Calculated properties

ordered Ge₂.₅Si₀.₅N₄ (F4̄3m, No. 216), biaxial ε∥ = -1.5%, (111) plane by PET-OMat-S (machine-learned potential) → E(ε) − E(0) 8.331 meV per atom, direction-averaged in-plane stress σip (positive for tension) -9.266 GPa
Al5N2As3 (R3m) by r2SCAN → mass per unit volume 3.702 g cm⁻³, average nearest-neighbor distance 2.124 Å, cell parameter a 3.642 Å, cell length c 45.41 Å, ⟨dNN⟩ (As site, 4-fold coordination) 2.363 Å
ordered MgAl₁.₅In₁.₅ (C222, No. 21) by r2SCAN+rVV10+SOC → electronic density of states near the Fermi level (within about 0.4 eV) 0.368 states/eV per atom, enthalpy of mixing ΔH_mix from the I4/mmm end members MgIn₃ and MgAl₃ 74.38 meV per atom
Pb₂SnSeS₂ (C2/c, No. 15) by HSE06 → mean atomic volume 26.9 Å³ per atom
LiCa2NSe (P4/mmm) by r2SCAN → CBM effective mass 0.37 m_0
Cd3ZnS3Te (Pm), +1% biaxial strain in the (010) plane by LDA → E(ε) − E(0) 1.480 meV per atom, direction-averaged in-plane stress σip (positive for tension) 0.943 GPa
chalcopyrite silver gallium ditelluride by TPSSh → mean atomic volume 30.9 Å³ per atom [measured: volume 29.51 Å³/atom (diffraction)]
CaRh2Zn2B (P4/mmm) by r2SCAN → mean atomic volume 15.8 Å³ per atom
YAlO₃ (yttrium monoaluminate) (R3̄c, No. 167), keeping the PrAlO₃ lattice by PBEsol → theoretical direct band gap 5.051 eV
Cu3SnTe4 (I-42m) by PET-OMAD-S (machine-learned potential) → stiffness matrix element C44 23.25 GPa, Poisson's ratio from the Hill-averaged bulk and shear moduli 0.367, longitudinal sound velocity vl (polycrystalline) 3.496 km/s, aggregate shear-wave velocity VS 1.602 km/s, θD from elastic constants 178.9 K
W₂N (ditungsten nitride) (P6₃/mmc, No. 194) by revTPSS → electronic density of states near the Fermi level (within about 0.2 eV) 0.631 states/eV per atom
Pt₅CdP (P4/mmm, No. 123) by r2SCAN → E_form -0.41 eV per atom
rhombohedral indium(II) selenide, +1.12% shear, axes [11̄00] and [112̄0] by GW (G₀W₀@r2SCAN) → theoretical direct band gap 1.429 eV [measured: unstrained InSe (rhombohedral, R3m): smallest direct gap 1.35 eV]
Mg₂Sc₆BO (Fm3̄m, No. 225) by PBEsol → E_form -0.71 eV per atom
CsIO3 (R3m) by r2SCAN → mean atomic volume 20.6 Å³ per atom [measured: volume 20.37 Å³/atom (296 K, diffraction)]
SnPbAuCl7 (P1) by PBEsol → θD from elastic constants 141.1 K